formula	space group	case	functional	remark	result	experimental value
Au4In3Sn3Sb2	R3m	+0.5% biaxial strain in the (0001) plane	HSE	-	theoretical bandgap 0.00 eV	-
Ta2MnNi	P4/mmm	-	PET-OMat-S (machine-learned potential)	-	enthalpy of formation -0.17 eV/atom	-
tetragonal Ni2AgPb	I4/mmm, No. 139	-	GGA-PBEsol	-	D(E) averaged from about 0.4 eV below to about 0.4 eV above E_F 0.638 states/eV per atom; ΔE relative to I4/mmm 0.65 meV/atom	-
Ba2Mg6In	P-3m1	-	PET-OMat-S (machine-learned potential)	-	cell volume per atom 30.7 Å³ per atom	-
VPd2	Immm	+1% biaxial strain in the (010) plane	MEAM (force field)	-	cell volume per atom 14.5 Å³ per atom	unstrained VPd2 (Immm): volume 14.18 Å³/atom (diffraction)
antifluorite Rb2O	-	-	DFT-LDA	-	Hill-averaged Poisson ratio 0.341; aggregate compressional wave velocity V_P 3.372 km/s; transverse wave speed c_T in a polycrystalline solid 1.656 km/s; Debye temperature from elastic constants 192.7 K	-
ScHSSe	Cmc21	+2% biaxial strain in the (010) plane	rev-vdW-DF2	-	cell volume per atom 21.9 Å³ per atom	-
cubic YGaBr6	Fm-3m, No. 225	-	DFT-LDA	doubtful	direction-averaged hole mass m_h (harmonic mean) 1.091 m0	-
OsCl4	Cmmm	-	DFT-LDA	-	maximum local spin moment 1.126 μB	-
CTe2	Cmce	at 4 GPa	rVV10	-	D(E) averaged from about 0.2 eV below to about 0.2 eV above E_F 0.176 states/eV per atom; shear modulus (VRH average) 12.75 GPa; modulus of elasticity (Hill average) 32.61 GPa	-
Sr2CdSeO6	Fm-3m	on the lattice of Ba2CdSeO6	r²SCAN	-	theoretical bandgap 0.47 eV	-
monoclinic TlH2N	P21/m, No. 11	+1% biaxial strain in the (001) plane	HSE	doubtful: a label or description may not fit the structure that was computed	theoretical direct gap E_g,dir 1.900 eV	-